Simulation summary

Formula  Space group  Theory  Formation energy [eV per atom]  measured
Ti3VN2  Cmcm, No. 63  r2SCAN meta-GGA  -1.35  -
SrMg8Al4  I4/mmm, No. 139  r2SCAN meta-GGA  -0.08  -
SmPO4 (samarium(III) phosphate)  P6422, No. 181  r²SCAN+rVV10  -3.28  SmPO4 (monazite, P21/c): formation enthalpy = -1966 kJ/mol, or -3.396 eV/atom (powder, 298.15 K, high temperature drop solution calorimetry)
SrSc2O4  Pnma  r2SCAN meta-GGA  -3.65  -
V3CrIr4  Cmmm, No. 65  r2SCAN meta-GGA  -0.50  -
In4SiO8  C2/m, No. 12  r2SCAN meta-GGA  -1.89  -
V6MnGa  R-3m  r2SCAN meta-GGA  -0.13  -
Sc3Ru2Zn  P4/mmm, No. 123  r2SCAN meta-GGA  -0.57  -
NiIrSi  Pnma, No. 62  OFR2  -0.51  -
Y10Ge3Bi3  P-62m, No. 189  r²SCAN+rVV10  -0.89  -
CaBiTaO5  Pbca  HSE06 hybrid DFT  -2.50  -
Y2ZrO5  P21/c, No. 14  r2SCAN meta-GGA  -3.81  -